DFT results

crystal	symmetry	case	method	remark	result	experiment
ilmenite-type zinc metastannate	-	+3.6% strain applied along the [0001] axis	rigid-ion Morse (force field)	-	energy relative to the unstrained cell 8.694 meV/atom; uniaxial stress, positive in tension 6.757 GPa	-
ordered Ge0.375Si0.625	R3m	+1.6% strain applied along the [0001] axis	HSE	without LO-TO splitting	top optical phonon 500 cm-1	-
ordered HgS0.5Se0.5	P-4m2	at the lattice parameters of Cd2SSe	r²SCAN	without LO-TO splitting	top optical phonon 261 cm-1	-
TiAg3Se4	P-43m	-	HSE	-	theoretical band gap 0.00 eV	-
TiRuNiAl	F-43m	-	GGA-PBEsol	-	volume 13.1 Å³/atom	-
MgScPtRh	F-43m	-	r2SCAN-L	-	mean Fermi velocity 4.076 10⁵ m/s	-
B2 HfNi	Pm-3m	-	HSE	-	density of states within about 0.2 eV of the Fermi level 0.629 states/eV per atom; mean Fermi velocity 6.175 10⁵ m/s	-
ZrPd3Au2	Cmmm	-2% biaxial strain in the (001) plane	r²SCAN	-	lowest optical phonon at the zone centre (negative if imaginary) 80.21 cm⁻¹	-
HfCrAg	P4/nmm	-	MACE-MPA-0 (machine-learned potential)	-	elastic constant C44 26.69 GPa; Poisson's ratio (Hill average) 0.366; longitudinal speed of sound in a polycrystal 3.696 km/s; transverse speed of sound in a polycrystal 1.698 km/s; elastic Debye temperature 221.0 K	-
IrGa2	Fm-3m	-	GGA-PBEsol	-	energy of formation -0.37 eV/atom	-
zinc sulfide	P3m1	+1% (11-20) biaxial strain	PBEsol+D3	-	theoretical band gap 2.13 eV	unstrained ZnS (zinc blende, F-43m): band gap = 3.68 eV (direct, bulk)
SrZnSi	I41md	-	r²SCAN	-	energy of formation -0.44 eV/atom	-
MgSe	P42/mnm	+0.8% biaxial strain in the (100) plane	PBEsol+D4	-	static permittivity 7.3	-
Ga5NAs4	I-4m2	-	GW (G₀W₀@r2SCAN)	-	theoretical smallest direct gap 0.815 eV	-
silver hexathiohypodiphosphate	Imm2	-	optB88-vdW	-	density of states within about 0.2 eV of the Fermi level 0.181 states/eV per atom	-
CaPbCdO2Cl2	Cm	-	MACE-MPA-0+D3(BJ) (machine-learned potential)	-	bulk modulus 45 GPa	-
BaSrAu4Ag2Zn4	C2/m	-	DFT-LDA	doubtful: it includes the strain energy of another functional's geometry	energy of mixing from SrAu2AgZn2 and BaAu2AgZn2 in the P-3m1 structure 5.806 meV/atom	-
ZrNi4Ag	F-43m	-	r²SCAN	-	phonon-limited resistivity at 300 K 12.4 μΩ cm	-
Mg2RuGa3	R-3m	-2% (0001) biaxial strain	GGA-PBEsol	-	density of states within about 0.2 eV of the Fermi level 0.371 states/eV per atom; energy relative to the unstrained cell 7.759 meV/atom; mean in-plane stress, positive in tension -3.968 GPa	-
Li3SbS4	P-43m	+1% biaxial strain in the (001) plane, other dimensions held	HISS	-	theoretical band gap 2.77 eV	-
Ba4AuGa	P4/mmm	-	HSE	-	lowest optical phonon at the zone centre (negative if imaginary) 18.14 cm⁻¹	-
Mo3W5	Cmmm	-	GGA-PBEsol	-	theoretical band gap 0.00 eV	-
CaCu2Al	R-3m	-	DFT-LDA	-	density of states within about 0.2 eV of the Fermi level 0.446 states/eV per atom; mean Fermi velocity 7.290 10⁵ m/s	-
Ba2H2Br3Cl	Pm	-	r²SCAN	-	density 4.067 g/cm³; mean distance to the nearest neighbour 2.540 Å; lattice constant a 5.375 Å; lattice constant b 5.462 Å; lattice constant c 7.676 Å; β of the conventional cell 90.71 °	-
hexagonal hafnium diboride	-	-	TM	-	volume 9.7 Å³/atom	volume = 9.90 Å³/atom (diffraction)
RuCoGaGe	F-43m	-	OFR2	-	energy of formation -0.17 eV/atom	-
V3Mo5	P4/mmm	-1.5% (001) biaxial strain	SevenNet-0 (machine-learned potential)	without LO-TO splitting	top optical phonon 220 cm-1	-
Mg4PdCu	I422	-	r²SCAN	-	volume 18.3 Å³/atom	-
B5N3PAs	Imm2	-	GGA-PBEsol	-	bulk modulus 250 GPa	-
Sc4Au3In	R-3m	under an applied pressure of 1.5 GPa	r²SCAN	-	density of states within about 0.2 eV of the Fermi level 0.660 states/eV per atom	-
ceria (CeO2)	Fm-3m	+4.5% [001]/[110] shear strain	r2SCANh	-	theoretical smallest direct gap 3.215 eV	unstrained CeO2 (fluorite, Fm-3m): smallest direct gap = 3.37 eV (powder, diffuse reflectance)
CaPtSi2	P63/mmc	at the lattice parameters of CaNiSi2	AM05	-	theoretical band gap 0.00 eV	-